formula & symmetry & system & functional & remark & result & expt. \\
\hline
DyBi2O4Br & P4/mmm & - & DFT (PBE) & - & volumetric mass density 8.350 g cm⁻³; mean nearest-neighbor separation 2.433 Å; cell parameter a 3.921 Å; lattice constant c 9.370 Å; mean Br-site bond distance (CN = 20) 3.725 Å & a = 3.875, c = 9.15 Å (diffraction) \\
orthorhombic Ge$_2$CO$_6$ & C222 & at the lattice parameters of Si$_2$CO$_6$ & hybrid DFT (HSE06) & - & computed E$_g$ 5.98 eV & - \\
trigonal Pb$_6$SeTe$_5$ & P$\bar{3}$m1 & ε = +2% along [11$\bar{2}$0], all other strain components zero & DFT (r2SCAN) & doubtful & electron band mass 0.18 m_0 & - \\
orthorhombic Tl$_3$B$_2$Ta$_2$NbO$_{12}$ & Amm2 & - & DFT (r2SCAN) & - & electron band mass 0.73 m_0 & - \\